First-principles data

InGaAl2N4 (Pm) by HSE06@PBE => calculated bandgap energy 2.74 eV
Hf$_{3}$TaC$_{4}$ (No. 123) by PET-MAD-S 1.6 (machine-learned potential) => lowest q = 0 optical phonon frequency ν$_{opt}$ (minus sign if imaginary) 98.12 cm^-1
Sc$_{2}$Se$_{2}$Te (No. 119) by LDA => mean atomic volume 27.2 Å^3/atom
ordered PtGe$_{0.5}$Si$_{0.5}$ (No. 26) by PBEsol => cell length a 3.655 angstrom, unit-cell parameter b 6.019 angstrom, unit-cell parameter c 5.656 angstrom, density ρ 13.10 g/cm3, average nearest-neighbour interatomic distance 2.436 angstrom
ordered Hf$_{0.5}$Zr$_{0.5}$N (No. 187), 25% unlike-species pairs, P$\bar{6}$m2 ordering by r2SCAN => N(E) within ~0.4 eV of E$_{F}$ 0.242 states/eV per atom
Li4HgGeO4 (C2/m, No. 12), under an applied pressure of 3 GPa by PBEsol => mean atomic volume 10.3 Å^3/atom
NaBaZrBiO$_{6}$ (No. 216), -2.4% equibiaxial strain in (001) by HSE06@PBE => calculated smallest valence-to-conduction band gap at the same k-point 3.273 eV
Cr$_{3}$MnGaSn (No. 99) by r2SCAN => ΔE$_{f}$ 0.35 eV per atom
SnBiSbS$_{4}$ (No. 160) by rev-vdW-DF2 => ΔE$_{f}$ -0.43 eV per atom
potassium chloride (KCl), pressure: 4 GPa by PW91 => mean atomic volume 27.3 Å^3/atom [experiment: KCl (Fm-3m) at ambient pressure: volume 31.08 Å³/atom (298 K, diffraction)]
K$_{2}$AgLuCl$_{6}$ (No. 225), pressure: 2 GPa by r2SCAN => mean atomic volume 27.3 Å^3/atom
CoHgPb$_{4}$ (No. 97) by SevenNet-0 (machine-learned potential) (remark: without LO-TO splitting) => highest-frequency Γ mode without LO–TO splitting 154 cm^-1